{"formula": "Al₄AsP₃O₁₆", "sg": "I4̄, tetragonal", "xc": "DFT-PBEsol", "remark": "doubtful: it includes the strain energy of another functional's geometry", "enthalpy of mixing ΔH_mix from the I4̄ end members AlAsO₄ and AlPO₄ [meV/atom]": 2.098}
{"formula": "ordered Sn₀.₂₅Si₀.₇₅ (110) surface", "sg": "C2/m, monoclinic", "case": "7.7-Å-thick slab passivated with hydrogen", "xc": "DFT-r2SCAN", "electron affinity χ [eV]": 3.2}
{"formula": "polar orthorhombic hafnium oxide", "sg": "Pca2₁, orthorhombic", "xc": "DFT-PBEsol", "calculated minimum direct band gap [eV]": 4.631, "measured": "HfO2 (phase not stated): smallest direct gap = 5.9 eV"}
{"formula": "Ti₃VO₈", "sg": "Cmmm, orthorhombic", "case": "substitutional scandium impurity at the titanium site (site 1 of 2), substitution level 1/6", "xc": "vdW-DF-cx", "remark": "doubtful: it includes the strain energy of another functional's geometry", "energy of substitution [eV]": -0.6}
{"formula": "MgZn3O4", "sg": "Pmm2", "case": "P substituting for O (next to 1 Mg and 3 Zn), 1 in 16", "xc": "DFT-PBE", "net spin magnetisation per cell [Bohr magnetons]": 0.998, "largest on-site spin moment [Bohr magnetons]": 0.285}
{"formula": "ordered HgTe₀.₂₅S₀.₇₅", "sg": "P4̄3m, cubic", "case": "substitutional chlorine impurity at the tellurium site, substitution level 1/4", "xc": "DFT-r2SCAN", "cell parameter a [Å]": 6.087, "avg. dopant–NN distance (4 neighbors) [Å]": 2.875, "change in cell volume per atom [%]": -0.275}
{"formula": "spinel-type Fe₂AlO₄", "case": "substitutional titanium impurity at the aluminum site, substitution level 1/4", "xc": "DFT-PBEsol", "energy of substitution [eV]": -0.7}
{"formula": "PdHg₂Al", "sg": "Pm, monoclinic", "xc": "DFT-PBE", "DOS within ~0.4 eV of EF [states/eV per atom]": 0.339}
{"formula": "FeCo₃B₂ (110) surface", "sg": "Fmm2, orthorhombic", "case": "5.5 Å slab", "xc": "DFT-r2SCAN", "magnetic moment per atom [Bohr magnetons per atom]": 1.1}
{"formula": "ordered Hf₀.₅Zr₀.₅TiN (100) surface", "sg": "Cmmm, orthorhombic", "case": "3.5 Å slab", "xc": "DFT-r2SCAN", "E_vac − EF [eV]": 3.8}
{"formula": "Sc₂BiSbSe₄Te₂", "sg": "Cm, monoclinic", "case": "ultrathin sheet, 1-layer slab", "xc": "PET-OMat-S+D3(BJ) (machine-learned potential)", "heat of formation [eV/atom]": -0.8}
{"formula": "ordered Cd₀.₇₅Hg₀.₂₅S", "sg": "P4̄3m, cubic", "xc": "DFT-HSE06", "calculated electronic band gap [eV]": 1.4}
{"formula": "1T-titanium disulfide", "xc": "DFT (LDA)", "remark": "doubtful", "DOS within ~0.4 eV of EF [states/eV per atom]": 0.221}
{"formula": "L12 MnPt₃", "xc": "DFT-PBE", "volume [Å3/atom]": 15, "measured": "volume = 14.83 Å³/atom (diffraction)"}
{"formula": "ScCu₃In₂O₆", "sg": "C2/m, monoclinic", "xc": "DFT-PBEsol", "polycrystalline shear modulus in the Voigt-Reuss-Hill approximation [GPa]": 37.73, "E_VRH [GPa]": 103.7}
{"formula": "Cs₂Ni₃Se₄", "sg": "Fmmm, orthorhombic", "case": "neutral nickel self-interstitial, calculated in a cell of 36 atoms", "xc": "DFT-PBE", "largest atomic shift in the host crystal [Å]": 1.127}